Simulation summary

## Mo3Cu2Al3 in P3m1
DFT (PBEsol) results
remark: without LO-TO splitting
highest optical phonon frequency at Γ: 353 1/cm

## BaPtTe in P-6m2
DFT (LDA) results
remark: without LO-TO splitting
highest optical phonon frequency at Γ: 162 1/cm

## S2Zr in R-3m, under biaxial strain of +0.5% in the (0001) plane
PET-OMAD-S+D3(BJ) (machine-learned potential) results
remark: without LO-TO splitting
highest optical phonon frequency at Γ: 351 1/cm
measured: unstrained S2Zr (1T trigonal, P-3m1): highest zone-centre phonon 334 cm⁻¹ (300 K, micro-Raman spectroscopy)

## Br3Rh in C2/m
rev-vdW-DF2 results
remark: without LO-TO splitting
highest optical phonon frequency at Γ: 251 1/cm

## Zr2RuIn in P4/mmm
hybrid DFT (HSE06) results
remark: without LO-TO splitting
highest optical phonon frequency at Γ: 214 1/cm

## AlK3P2 in Ibam, under biaxial strain of +2.4% in the (001) plane
r²SCAN+D4 results
remark: without LO-TO splitting
highest optical phonon frequency at Γ: 369 1/cm

## RbLi2F3 in Immm
DFT (r2SCAN) results
remark: without LO-TO splitting
highest optical phonon frequency at Γ: 475 1/cm

## Ca2AsCl in P4/mmm
DFT (r2SCAN) results
remark: without LO-TO splitting
highest optical phonon frequency at Γ: 222 1/cm